Computed values

Crystal & Space group & Case & observed & Theory & Remark & Calculated band gap E$_{g}$ [eV] \\
\hline
rock-salt CZr & Fm-3m & - & - & r2SCAN0 & - & 0.00 \\
AsS$_{2}$Tl & P2$_{1}$/c & structure relaxed with r2SCAN+rVV10 & band gap 2.25 eV (lorandite, single crystal, polarized optical spectroscopy) & r2SCANh & - & 2.26 \\
As$_{2}$BaMn$_{2}$ & I4/mmm & - & band gap 0.86 eV (single crystal, infrared transmission) & B3LYP & - & 1.67 \\
TiOBr & Pmmn & - & band gap 1.65 eV (bulk) & DFT (LDA) & - & 0.00 \\
rhombohedral AgO$_{3}$Ta & R3c & geometry optimized with r2SCAN & - & HISS & - & 4.18 \\
defect chalcopyrite CdGa$_{2}$S$_{4}$ & I-4 & geometry optimized with r2SCAN & band gap 3.44 eV (298 K, direct; nature of gap disputed, absorption) & GLLB-SC & - & 3.81 \\
n = 2 Ruddlesden–Popper O$_{7}$Sr$_{3}$Ti$_{2}$ & - & geometry optimized with r2SCAN & band gap 3.2 eV (layered perovskite) & hybrid DFT (HSE06) & - & 3.43 \\
O$_{3}$SeZn & Pbca & - & - & AM05 & - & 4.12 \\
AsKSe$_{2}$ & Cc & - & - & DFT (LDA) & - & 1.28 \\
alpha-F$_{3}$Ga & - & geometry optimized with r2SCAN & band gap 9.8 eV & r2SCANh & - & 7.38 \\
GeIn$_{2}$Li$_{2}$Se$_{6}$ & Cc & structure relaxed with r2SCAN+rVV10 & band gap 2.3 eV (powder) & an optimally tuned hybrid with spin-orbit coupling & - & 2.62 \\
CsTbCdSe3 & Cmcm & on the r2SCAN+rVV10 structure & band gap 2.67 eV (single crystal, (010) face) & hybrid DFT (HSE06) & 4f levels left out & 3.09 \\
Zn2MoO4(TeO3) & P21 & - & - & hybrid DFT (HSE06) & - & 4.88 \\
α-AsGaO$_{4}$ & - & - & - & HSEsol & - & 5.51 \\
Pb4FeSb6S14 & P21/c & - & - & PBE+D3 & D3 may have made this false & 0.29 \\
K2ZnSn2Se6 & P4/ncc & on the r2SCAN+rVV10 structure & K2ZnSn2Se6 (tetragonal): band gap 1.71 eV & G₀W₀@HSE06 & - & 3.27 \\